Within PET-OMat-S (machine-learned potential), Co3Ni3Cd2N2 (space group No. 99) is found to have a lowest zone-center optical phonon frequency (negative if imaginary) of 97.41 1/cm.
Within MACE-MPA-0 (machine-learned potential), Ba2ScNbSe6 (space group Fm-3m) is found to have a lowest zone-center optical phonon frequency (negative if imaginary) of -63.24 1/cm.
hcp Ru (space group No. 194) (+0.75% (0001) biaxial strain) was studied in PET-MAD-S 1.6 (machine-learned potential), where its lowest zone-center optical phonon frequency (negative if imaginary) equals 186.5 1/cm.
Within PET-MAD-S 1.6 (machine-learned potential), Sc2InB3N6 (space group No. 38) is found to have a lowest zone-center optical phonon frequency (negative if imaginary) of -572.2 1/cm.
GeSSe (space group P3m1) was studied in r2SCAN+D3(BJ), where its lowest zone-center optical phonon frequency (negative if imaginary) equals 151.8 1/cm.
Within MACE-MPA-0 (machine-learned potential), Hf5TiN6 (space group No. 12) is found to have a lowest zone-center optical phonon frequency (negative if imaginary) of 90.65 1/cm.
Within GFN1-xTB (tight binding), CoNiSi4 (space group No. 123) ((001) plane strained biaxially by -4.5%, remaining dimensions unchanged) is found to have a lowest zone-center optical phonon frequency (negative if imaginary) of 94.43 1/cm.
Within PBE, In4SbP3 (space group No. 215) (+2.4% (001) biaxial strain) is found to have a lowest zone-center optical phonon frequency (negative if imaginary) of 62.94 1/cm.
Within SevenNet-0 (machine-learned potential), BaSr2Hf3O9 (space group P-3m1) is found to have a lowest zone-center optical phonon frequency (negative if imaginary) of -101.3 1/cm.
cubic SrF2 (under 6 GPa) was studied in PBE, where its lowest zone-center optical phonon frequency (negative if imaginary) equals 237.6 1/cm and its mean electronic dielectric constant ε∞ equals 2.272. Measurements on SrF2 (Fm-3m) find an electronic permittivity of 2.07 (on a single crystal).
Within SevenNet-0 (machine-learned potential), Mg4NSbBr2 (space group No. 119) is found to have a lowest zone-center optical phonon frequency (negative if imaginary) of -318.4 1/cm.
TaNbBi2 (space group No. 44) was studied in PET-OMAD-S (machine-learned potential), where its lowest zone-center optical phonon frequency (negative if imaginary) equals 82.19 1/cm.
sulvanite Cu3NbSe4 (space group P-43m) was studied in PBE+D3(BJ)-ATM, where its lowest zone-center optical phonon frequency (negative if imaginary) equals 72.00 1/cm and its mean electronic dielectric constant ε∞ equals 7.968.
FeCuPdNi (space group No. 25) was studied in MACE-MPA-0 (machine-learned potential), where its lowest zone-center optical phonon frequency (negative if imaginary) equals 86.06 1/cm.
Tl2ClI (space group No. 166) was studied in PBEsol, where its lowest zone-center optical phonon frequency (negative if imaginary) equals 36.09 1/cm.
SnWO5 (space group No. 26) ([001] axis strained uniaxially by -1%) was studied in r2SCAN, where its lowest zone-center optical phonon frequency (negative if imaginary) equals 38.52 1/cm, its mean electronic dielectric constant ε∞ equals 3.600 and its polarization-averaged long-wavelength refractive index equals 1.897.
L12 Au3Ni (under 2 GPa) was studied in PBE, where its lowest zone-center optical phonon frequency (negative if imaginary) equals 85.10 1/cm.
Within PET-OMat-S (machine-learned potential), GeSn5N8 (space group No. 82) is found to have a lowest zone-center optical phonon frequency (negative if imaginary) of 79.29 1/cm.
Within MACE-MPA-0 (machine-learned potential), Al4PAs2Sb (space group No. 160) ([0001] axis strained uniaxially by -0.5%) is found to have a lowest zone-center optical phonon frequency (negative if imaginary) of 53.36 1/cm.
alpha-BiFeO3 (under 10 GPa) was studied in r2SCAN, where its lowest zone-center optical phonon frequency (negative if imaginary) equals 97.67 1/cm.
AlInGa4As6 (space group Cm) (+3.6% biaxial strain in the (001) plane, other dimensions held) was studied in MACE-MPA-0 (machine-learned potential), where its lowest zone-center optical phonon frequency (negative if imaginary) equals 57.47 1/cm.
TiMo5N6 (space group No. 12) was studied in PET-OMAD-S (machine-learned potential), where its lowest zone-center optical phonon frequency (negative if imaginary) equals 148.7 1/cm.
Li2Sr2Mg2O5 (space group No. 164) was studied in PBE, where its lowest zone-center optical phonon frequency (negative if imaginary) equals 90.53 1/cm and its mean electronic dielectric constant ε∞ equals 3.603.
TaNbC (space group No. 164) was studied in MACE-MPA-0 (machine-learned potential), where its lowest zone-center optical phonon frequency (negative if imaginary) equals 59.14 1/cm.
Within MACE-MPA-0 (machine-learned potential), HfMoN2 (space group P-6m2) is found to have a lowest zone-center optical phonon frequency (negative if imaginary) of 139.4 1/cm.
NaLaTi2O6 (space group No. 121) was studied in SevenNet-0 (machine-learned potential), where its lowest zone-center optical phonon frequency (negative if imaginary) equals -104.0 1/cm.
Within LAK, Al3PAs2 (space group No. 119) is found to have a lowest zone-center optical phonon frequency (negative if imaginary) of 114.9 1/cm.
Within PBEsol, MgHg4Se5 (space group I-4m2) is found to have a lowest zone-center optical phonon frequency (negative if imaginary) of 19.14 1/cm.
Within r2SCAN, ThGeO4 (space group No. 141) (uniaxially strained by -3% along [100], zero transverse strain) is found to have a lowest zone-center optical phonon frequency (negative if imaginary) of 66.71 1/cm, a mean electronic dielectric constant ε∞ of 3.730 and a polarization-averaged long-wavelength refractive index of 1.931. When unstrained ThGeO4 (I41/amd) is measured, the refractive index is 1.954 (at 589 nm, along c, polarizing microscope).
Within PBE, In3GaAs2Bi2 (space group No. 115) (in the unit cell of In3GaAs2Sb2) is found to have a lowest zone-center optical phonon frequency (negative if imaginary) of 16.06 1/cm.
Within GFN1-xTB (tight binding), BAs (space group No. 194) ([11-20] axis strained uniaxially by +3%) is found to have a lowest zone-center optical phonon frequency (negative if imaginary) of -189.5 1/cm.
Within MACE-MPA-0 (machine-learned potential), InGa3As3Bi (space group Amm2) is found to have a lowest zone-center optical phonon frequency (negative if imaginary) of 40.17 1/cm.